[r²SCAN] titanite (CaTiSiO5) in #15: V/N = 11.5 Å³/atom [observed: volume 11.43 Å³/atom (diffraction)]
[r2SCANh] ScNbN2 in #194: V/N = 10.7 Å³/atom
[r²SCAN] Cu4BiP10 in #160: V/N = 18.4 Å³/atom
[r²SCAN] Pd4AlSb in Pnma: V/N = 16.1 Å³/atom
[r²SCAN] La12Ni6O25 in #21: V/N = 13.2 Å³/atom
[r2SCAN0] Ba7Sr8LuO2(O2)15 in P1: V/N = 15.3 Å³/atom
[r2SCAN+U] clinopyroxene MnGeO3: V/N = 11.9 Å³/atom [observed: MnGeO3 (Pbca): volume 12.20 Å³/atom (diffraction)]
[r²SCAN] Nb2SnB in P63/mmc: V/N = 16.4 Å³/atom
[r2SCAN+rVV10] BaMnPF in #129: V/N = 20.3 Å³/atom [observed: volume 20.75 Å³/atom (293 K, diffraction)]
[r²SCAN] Fe2Co13 in #12: V/N = 11.1 Å³/atom
[r²SCAN] LaMgNi2Pb2 in #164: V/N = 21.5 Å³/atom
[r²SCAN] Zn4V2O9 in #4: V/N = 12.0 Å³/atom [observed: volume 12.17 Å³/atom (diffraction)]
[r²SCAN] BaPdAs2 in Cmcm: V/N = 23.6 Å³/atom
[r2SCAN+rVV10] ZnGeAsP in #24: V/N = 20.9 Å³/atom
[r2SCAN+rVV10] ordered ScSe0.2S0.8 in #166: V/N = 18.0 Å³/atom
[r2SCAN+rVV10] BiGaS3 in #40: V/N = 25.6 Å³/atom